According to r²SCAN+D3(BJ), C2H12B2N2 [No. 14] has an energy of formation of -0.3 eV/atom. At the MS2 level, HfTiO4 [P-4m2] (remark: doubtful: it includes the strain energy of another functional's geometry) shows an energy of formation of -3.2 eV/atom. In experiments on HfTiO4 (orthorhombic alpha-PbO2 type, disordered, Pbcn), the formation enthalpy is -2034 kJ/mol, or -3.513 eV/atom (powder, 298 K, oxide-melt solution calorimetry with tabulated oxide enthalpies). At the r²SCAN level, Y6Ga2O [Fm-3m] shows an energy of formation of -0.9 eV/atom. At the HSE06 level, In3As2Sb [No. 164] (remark: doubtful: it includes the strain energy of another functional's geometry) shows an energy of formation of -0.1 eV/atom. According to HSE06, Ni2AuAgSn4 [No. 10] has an energy of formation of -0.2 eV/atom. According to HSE06, YScAl2N4 [No. 119] has an energy of formation of -1.4 eV/atom. At the PBEsol level, Co4PdNi [Amm2] shows an energy of formation of 0.0 eV/atom. At the PBEsol level, MgY5Mn3Ni3 [No. 44] shows an energy of formation of 0.1 eV/atom.